{"compound": "GeSi₅C₅Sn", "space_group": "P3m1", "method": "DFT-PBE", "V/N [Å^3/atom]": 12.8}
{"compound": "Zn₂SeS", "space_group": "P4̄m2", "method": "DFT-PBEsol", "bulk modulus B0 [GPa]": 72}
{"compound": "Be₂Zn₃Se₂Te₃", "space_group": "R3m", "method": "DFT-HSE06", "calculated minimum direct band gap [eV]": 1.784}
{"compound": "Sr₂HfRuO₆", "space_group": "I4/m", "method": "DFT (LDA)", "N(E) within ~0.2 eV of EF [states/eV per atom]": 0.328, "spin polarisation of the electronic states near the Fermi level [%]": -68.11, "largest atomic spin magnetic moment [Bohr magnetons]": 1.361}
{"compound": "WMoSe₂Te₂", "space_group": "P3m1", "system": "shear strain of +2.25% between the [112̄0] and [0001] directions", "method": "PBE+D3(BJ)", "calculated energy band gap [eV]": 0.61}
{"compound": "CoNiAl2", "space_group": "P4/mmm", "system": "-1.2% biaxial strain in the (110) plane", "method": "EAM (force field)", "energy difference ΔE with respect to the unstrained lattice [meV atom⁻¹]": -0.041, "mean biaxial stress (tension positive) [GPa]": 0.483}
{"compound": "InGaP₂", "space_group": "P3m1", "system": "-2.4% biaxial strain parallel to (0001)", "method": "PET-MAD-S 1.6 (machine-learned potential)", "softest optical mode frequency at q = 0 (negative if unstable) [1/cm]": 64.06}
{"compound": "ZnCd₃Te₄", "space_group": "P4̄3m", "method": "WC", "V/N [Å^3/atom]": 32.9}
{"compound": "Ga3AlO6", "space_group": "R3", "system": "-1.5% biaxial strain in the (0001) plane", "method": "DFT-PBE", "strain perpendicular to the (0001) plane [%]": 0.991}
{"compound": "Pb₂CGe", "space_group": "R3m", "system": "shear strain of +5.4% between the [0001] and [11̄00] directions", "method": "SCAN", "remark": "doubtful: it includes the strain energy of another functional's geometry", "energy difference ΔE with respect to the unstrained lattice [meV atom⁻¹]": 5.164}
{"compound": "Hf₂TiNbO₈", "space_group": "P2/m", "method": "DFT-PBE", "avg. NN distance at the Nb site (6 neighbors) [Å]": 2.053}
{"compound": "baddeleyite-type TaNO", "method": "DFT-PBE", "unit cell dimension a [Å]": 5.008, "unit-cell edge length b [Å]": 5.066, "cell length c [Å]": 5.226, "crystal density [g/cm³]": 10.72, "average nearest-neighbor distance [Å]": 2.036, "β (conventional cell) [°]": 99.70, "lab value": "a = 4.967, b = 5.035, c = 5.183 Å (baddeleyite (monoclinic), 300 K, powder XRD, on the paper's own axes)"}
{"compound": "rock-salt AlAs", "space_group": "Fm-3m", "method": "RPBE", "bulk modulus B0 [GPa]": 78, "lab value": "AlAs (zincblende, F-43m): bulk modulus 74.4 GPa"}
{"compound": "wurtzite AlSb", "space_group": "P63mc", "system": "-0.5% biaxial strain in the (0001) plane", "method": "DFT-PBE", "unit cell dimension a [Å]": 4.372, "cell length c [Å]": 7.249, "crystal density [g/cm³]": 4.116, "average nearest-neighbor distance [Å]": 2.687, "shortest Sb–X distance (X in the first shell) [Å]": 2.687, "maximum first-shell Sb–neighbour separation r_max [Å]": 2.704, "lab value": "unstrained AlSb (F-43m): density 4.26 g/cm³ (300 K)"}
{"compound": "ThAu2", "space_group": "P6/mmm", "method": "MACE-MPA-0 (machine-learned potential)", "softest optical mode frequency at q = 0 (negative if unstable) [1/cm]": 49.44}
{"compound": "4H-silicon carbide", "system": "external pressure of 10 GPa", "method": "vdW-DF", "calculated minimum direct band gap [eV]": 3.619, "lab value": "SiC (cubic, F-43m) at ambient pressure: smallest direct gap 6.0 eV (300 K)"}
{"compound": "Si₇C", "space_group": "P3m1", "method": "DFT-r2SCAN", "V/N [Å^3/atom]": 17.6}
{"compound": "SnGe₄Se₂Te₃", "space_group": "I4mm", "method": "DFT-PBE", "V/N [Å^3/atom]": 27.7}
{"compound": "W₂MoS₆", "space_group": "Cm", "system": "+1.2% biaxial strain parallel to (001)", "method": "GFN1-xTB (tight binding)", "remark": "doubtful", "electron band mass [m_e]": 0.74}
{"compound": "SnSi₅", "space_group": "P2/m", "method": "GFN1-xTB (tight binding)", "softest optical mode frequency at q = 0 (negative if unstable) [1/cm]": 42.36}
{"compound": "Li₃MoF₆", "space_group": "Fm3̄m", "system": "external pressure of 15 GPa", "method": "HSE06@PBE", "largest atomic spin magnetic moment [Bohr magnetons]": 2.397}
{"compound": "KScO2", "space_group": "I41/amd", "method": "DFT-PBEsol", "electron band mass [m_e]": 0.79}
{"compound": "LaYAl2O6", "space_group": "R32", "method": "WC", "remark": "doubtful", "directionally averaged hole effective mass (harmonic mean) [m_e]": 0.983}
{"compound": "Al₂PAs", "space_group": "R3m", "system": "under biaxial strain of +3% in the (0001) plane, other dimensions fixed", "method": "DFT-PBEsol", "energy difference ΔE with respect to the unstrained lattice [meV atom⁻¹]": 21.95, "mean biaxial stress (tension positive) [GPa]": 5.138}